According to HSE06 hybrid DFT, As2FeInO8 (space group I-4m2) has a calculated lowest direct bandgap of 3.90 eV.

According to r2SCAN meta-GGA, AgAsO3 (space group C2/m) has a calculated lowest direct bandgap of 0.87 eV.

According to HSE06 hybrid DFT, ordered Ba2.5Sr0.5Bi2 (space group C2/m) has a calculated lowest direct bandgap of 0.09 eV and a calculated Eg (with SOC) of 0.00 eV.

According to HSE06 hybrid DFT, MnO6Sb2 (space group C2/m) has a calculated lowest direct bandgap of 0.08 eV. Measurements on MnO6Sb2 (P321) find a band gap of 1.78 eV (nanostructure, photoacoustic spectroscopy).

At the HSE06 hybrid DFT level, C14H14O3 (space group P21) shows a calculated lowest direct bandgap of 3.90 eV and a calculated Eg (with SOC) of 3.81 eV.

At the r2SCAN+rVV10 level, rubidium sodium indium iodide (RbNa2In3I6) (space group C2/m) shows a calculated lowest direct bandgap of 2.48 eV and a calculated Eg (with SOC) of 2.39 eV.

According to HSE06 hybrid DFT, yttrium scandium oxide (YSc3O6) (space group Ia-3) has a calculated lowest direct bandgap of 5.47 eV and a calculated Eg (with SOC) of 5.41 eV.

According to HSE06 hybrid DFT, Br2I4K2Pu (space group C2/m) has a calculated lowest direct bandgap of 1.50 eV.

At the HSE06 hybrid DFT level, Rb3Mg2Br7 (space group Cmmm) shows a calculated lowest direct bandgap of 4.73 eV and a calculated Eg (with SOC) of 4.43 eV.

According to HSE06 hybrid DFT, sodium lithium vanadium chloride (Na2LiVCl6) (space group R3) has a calculated lowest direct bandgap of 3.11 eV.

According to HSE06 hybrid DFT, C16H18O6 (space group P-1) has a calculated lowest direct bandgap of 3.27 eV and a calculated Eg (with SOC) of 3.07 eV.

According to HSE06 hybrid DFT, rubidium protactinium plutonium sulfide (Rb2PaPu2S6) (space group C2/m) has a calculated lowest direct bandgap of 2.08 eV.

At the HSE06 hybrid DFT level, rubidium calcium hydride (Rb2CaH4) (space group I4/mmm) shows a calculated lowest direct bandgap of 4.42 eV and a calculated Eg (with SOC) of 4.42 eV.

At the GW (G0W0@r2SCAN) level, BaMg2Se3 (space group Immm) shows a calculated lowest direct bandgap of 3.57 eV, a quasiparticle weight at the valence band maximum of 0.79, a Z(CBM) of 0.82, a calculated Eg (with SOC) of 3.19 eV and a calculated minimum direct band gap with spin-orbit coupling of 3.55 eV.

According to r2SCAN meta-GGA, Li3In(BO3)2 (space group P21/c) has a calculated lowest direct bandgap of 4.27 eV.

At the HSE06 hybrid DFT level, C7H16B9N (space group Cc) shows a calculated lowest direct bandgap of 3.45 eV and a calculated Eg (with SOC) of 3.45 eV.

According to r2SCAN+rVV10, lead lanthanum silver sulfide (Pb2LaAgS4) (space group Cmcm) has a calculated lowest direct bandgap of 1.62 eV and a calculated Eg (with SOC) of 1.30 eV.

At the HSE06 hybrid DFT level, Cs2TlVF6 (space group R-3m) shows a calculated lowest direct bandgap of 3.71 eV and a calculated Eg (with SOC) of 3.66 eV.

According to HSE06 hybrid DFT, zinc vanadium oxide (Zn2V3O8) (space group C2/m) has a calculated lowest direct bandgap of 2.59 eV.

According to HSE06 hybrid DFT, rubidium silver bromide (Rb2AgBr3) (space group Pnma) has a calculated lowest direct bandgap of 4.02 eV and a calculated Eg (with SOC) of 3.95 eV.

At the HSE06 hybrid DFT level, cesium magnesium scandium selenide (CsMgScSe3) (space group P21/m) shows a calculated lowest direct bandgap of 2.76 eV and a calculated Eg (with SOC) of 2.70 eV.

According to HSE06 hybrid DFT, orthorhombic Bi5IO7 has a calculated lowest direct bandgap of 3.80 eV, a calculated Eg (with SOC) of 3.06 eV and a calculated minimum direct band gap with spin-orbit coupling of 3.18 eV. Experimentally, it has a band gap of 2.59 eV (orthorhombic, powder, UV-Vis diffuse reflectance).

According to HSE06 hybrid DFT, cesium protactinium plutonium selenide (Cs2PaPu2Se6) (space group C2/m) has a calculated lowest direct bandgap of 2.22 eV.

At the HSE06 hybrid DFT level, potassium yttrium neptunium oxide (K2Y2NpO6) (space group C2/m) shows a calculated lowest direct bandgap of 3.63 eV.